DFT results

vdW-DF3-opt2 predicts that Cd2Al2Se3Te2 in No. 164 (remark: without LO-TO splitting) has a top optical phonon of 440 cm⁻¹.
SevenNet-0 (machine-learned potential) gives Ba2V2Se2OF2 in I4/mmm (+1.5% uniaxial strain along [100]) (remark: not the ground state) a lowest optical phonon at the zone centre (negative if imaginary) of -188.3 cm⁻¹.
r2SCAN+rVV10 predicts that NaTlO in No. 166 has a volume of 18.3 Å³ per atom.
TM gives AlGaTe5 in No. 82 an energy of formation of -0.28 eV per atom.
DD-PBE0+SOC predicts that Mg2Zn3Se3Te2 in R3m has a calculated smallest direct gap of 1.516 eV.
HSE06 hybrid DFT predicts that GaAlAsSb in No. 156 has a calculated band gap of 0.90 eV.
HSE06 hybrid DFT predicts that Al2In2N2PAs in No. 1 has an energy of mixing from In4N2PAs and Al4N2PAs in the I-4 structure of -12.27 meV/atom.
PET-OMat-S+D3(BJ) (machine-learned potential) predicts that Zn2Cd2SSe2Te in No. 38 has a volume of 26.1 Å³ per atom.
When PbO2 (P42/mnm) is measured, the volume is 13.88 Å³/atom (diffraction). HSE06 hybrid DFT predicts that PbO2 in I41/amd has a volume of 15.7 Å³ per atom.
As measured, unstrained BiVO4 (I41/amd) has a volume of 14.63 Å³/atom (diffraction). PET-OMAD-S (machine-learned potential) predicts that tetragonal zircon BVO ((001) in-plane biaxial strain of +0.75%) has a volume of 14.4 Å³ per atom.
DFT-LDA gives Au3Rh in No. 221 a mean Fermi velocity of 3.557 10⁵ m/s, a shear modulus (Hill average) of 32.03 GPa, a Young's modulus (Hill average) of 91.43 GPa, an elastic constant C11 of 222.1 GPa, an elastic constant C12 of 202.7 GPa and an elastic constant C44 of 67.11 GPa.
HISS predicts that BaSrPH in P63mc has a calculated smallest direct gap of 2.889 eV.
r2SCAN meta-GGA predicts that Hg2As3Br in No. 15 has a volume of 26.1 Å³ per atom.
r2SCAN+D3(BJ) gives PoTeSe4 in P2/m a mean electron mass of 0.10 electron masses.
DFT-LDA predicts that YZr2Cu in P4mm has a density of states within about 0.2 eV of the Fermi level of 0.950 states/eV per atom and a mean Fermi velocity of 2.776 10⁵ m/s.
r2SCAN meta-GGA predicts that TiHf4AlC2 in P-6m2 has a density of states within about 0.2 eV of the Fermi level of 0.362 states/eV per atom.
BLYP gives Na2GeMoN4 in No. 82 (+1.6% axial strain along [001] at fixed cross-section) a calculated smallest direct gap of 1.954 eV.
r2SCAN+D3(BJ) predicts that ZrMoS4 in No. 59 (+3.6% [100] uniaxial strain) has a density of states within about 0.4 eV of the Fermi level of 0.563 states/eV per atom, an energy relative to the unstrained cell of 11.36 meV/atom and a uniaxial stress, positive in tension of 4.683 GPa.
PET-OMAD-S (machine-learned potential) gives Mg3CdZn4S8 in No. 156 an energy of formation of -1.01 eV per atom.
HSE06 hybrid DFT predicts that BaAs2 in No. 15 (remark: without LO-TO splitting) has a top optical phonon of 143 cm⁻¹.
r2SCAN+D3(BJ) predicts that zirconium disulfide in No. 166 (under an applied pressure of 1.5 GPa) has a volume of 22.3 Å³ per atom.
r2SCAN+D3(BJ) predicts that copper(I) telluride in No. 12 has a volume of 18.4 Å³ per atom.
MACE-MPA-0 (machine-learned potential) gives Ga4AlBN6 in R3 (-1% uniaxial strain along [0001]) a volume of 10.3 Å³ per atom.
MEAM (force field) gives Ti3Pd5 in P4/mmm (-0.8% biaxial strain in the (110) plane) a lowest optical phonon at the zone centre (negative if imaginary) of 79.45 cm⁻¹.